KAuCl2 in P63/mmc | hybrid DFT (HSE06) | atomic volume: 39.3 Å^3/atom
PtLa2Si3 in Imm2 | hybrid DFT (HSE06) | atomic volume: 21.6 Å^3/atom
AlCu2Ba in R-3m | hybrid DFT (HSE06) | atomic volume: 23.6 Å^3/atom
V4WRu in Cmmm | r2SCAN+D3(BJ) | atomic volume: 13.4 Å^3/atom
Sc2SSe2 in R-3m | rVV10 | atomic volume: 23.3 Å^3/atom
W6NbTa in Cmmm | DFT (r2SCAN) | atomic volume: 16.3 Å^3/atom
AgCu5Pt2La4 in Fmm2 | BEEF-vdW | atomic volume: 22.5 Å^3/atom
NaAsS2 in R-3m | DFT-PBEsol | atomic volume: 19.7 Å^3/atom; vs experimental value: NaAsS2 (P21/c): volume = 23.00 Å³/atom (diffraction)